Calculated properties

At the vdW-DF-cx level, TaMnSe5 (space group P21/m) (spins ferromagnetic) shows a calculated band gap of 0.00 eV.

According to PBEsol+DMFT, HfTa2VC3 (space group R3m) (+1% biaxial strain in the (0001) plane) has a largest lasting moment of a d shell in the paramagnet of 0.283 μB, a largest instantaneous moment of a d shell of 1.793 μB and a mass enhancement of the quasiparticles of 1.104.

According to DFT (r2SCAN), AuCuFe2O4 (space group P-6m2) (+2.4% biaxial strain in the (0001) plane, other dimensions held) has a calculated band gap of 0.19 eV.

According to mBEEF, tetragonal HfMgPtZn (space group P4_2/mmc) ((001) in-plane biaxial strain of +1.2%) has a volume of 16.7 Å³ per atom.

At the PET-OMat-S (machine-learned potential) level, tetragonal HgTi (space group P4/nmm) shows a volume of 19.1 Å³ per atom. In the lab, HgTi (P4/mmm) shows a volume of 18.29 Å³/atom (diffraction).

At the DFT (r2SCAN) level, orthorhombic InPd2Sr (space group Pmma) ((001) in-plane biaxial strain of +1%) shows a lattice constant a of 5.716 Å, a lattice constant b of 4.513 Å, a lattice constant c of 7.164 Å, a density of 7.463 g/cm³, a mean distance to the nearest neighbour of 2.799 Å and a shortest distance from Pd to its first shell of neighbours of 2.683 Å.

According to TM, B2 RuSi has a density of states within about 0.2 eV of the Fermi level of 0.123 states/eV per atom and an energy relative to the P4/nmm structure of -200.7 meV/atom.

According to DD-RSH-CAM+SOC, triclinic CH6N3O4Re (space group P-1) (at 2 GPa) has a calculated smallest direct gap of 6.489 eV and a median energy of the optical transitions of 11.78 eV.

According to DFT (PBEsol), IrSi2 (space group Fm-3m) has a bulk modulus of 196 GPa.

At the DFT (LDA) level, rhombohedral Sb3Te4 (space group R-3m) (remark: doubtful) shows a density of states within about 0.2 eV of the Fermi level of 0.480 states/eV per atom.

At the MACE-MPA-0 (machine-learned potential) level, KTaO3 (space group Fd-3m) shows a volume of 15.2 Å³ per atom. Experimentally, KTaO3 (Pm-3m) has a volume of 12.69 Å³/atom (298 K, diffraction).

According to DFT (r2SCAN), rhombohedral Al3Co3Pt2 (space group R-3m) has a formation energy of -0.38 eV per atom.

At the hybrid DFT (HSE06) level, vacancy-ordered double perovskite Br6Rb2Se shows a volume of 34.6 Å³ per atom.

According to hybrid DFT (HSE06), rhombohedral Nb2O8Pb3 (space group R-3m) has an electron effective mass of 1.55 electron masses.

According to DFT (PBEsol), monoclinic PbSe2Sn4Te6Zn3 (space group Pm) (remark: doubtful: the gap is so narrow that the bands may be crossed or inverted) has a calculated smallest direct gap of 0.445 eV.

At the r2SCAN+rVV10 level, trigonal CrSe2Te4W2 (space group P3m1) (opposite spins on successive (10-10) layers) shows a volume of 23.8 Å³ per atom.